DFT results

RuCuAg (I4mm, no. 107) (ε_biax = +1.5% in the (110) plane, all other strains zero) was studied in WC, where its DOS near EF (about ±0.2 eV) equals 0.919 states/eV per atom and its avg. Fermi velocity vF equals 3.849 10⁵ m/s.
Within HSE06@PBE, HfZr3O8 (I-42m) is found to have a calculated E_gap of 6.19 eV.
Within GFN1-xTB (tight binding), InGaN₂ (Pmn2₁, no. 31) (-2% axial strain in the [010] direction) is found to have an E_strain of 2.016 meV per atom and a longitudinal stress in uniaxial tension (+) or compression (−) of -2.167 GPa.
Sn₃C₂Ge (P3m1, no. 156) (ε_biax = -3.6% in the (0001) plane, all other strains zero) was studied in DFT (PBEsol), where its mean nearest-neighbour (NN) spacing equals 2.223 Å, its distance from carbon to the closest atom in its first coordination shell equals 2.154 Å and its first-shell C bond distance (max.) equals 2.190 Å.
wurtzite cadmium monosulfide (+1.2% (112̄0) biaxial strain) was studied in DFT (PBEsol) (remark: without LO-TO splitting), where its highest-frequency Γ mode without LO–TO splitting equals 291 cm-1. When CdS (F-43m) is measured, the highest zone-centre phonon is 246 cm⁻¹ (film, 4.1 nm, 100 K, in situ resonant Raman).
Within DFT (PBE), Zn2HfSnO6 (R3) (+2% biaxial strain in the (0001) plane) is found to have a cell volume per atom of 12.1 A^3/atom.
Within DFT (PBEsol), SnSi₂O₆ (C2, no. 5) (-0.75% (001) biaxial strain) is found to have an E_strain of 0.440 meV per atom and an average in-plane normal stress (+ tensile, − compressive) of -0.447 GPa.
Within AM05, chalcopyrite lithium selenoindate is found to have a calculated E_gap of 1.75 eV. In experiments on LiInSe2 (orthorhombic, Pna21), the band gap is 2.86 eV (direct).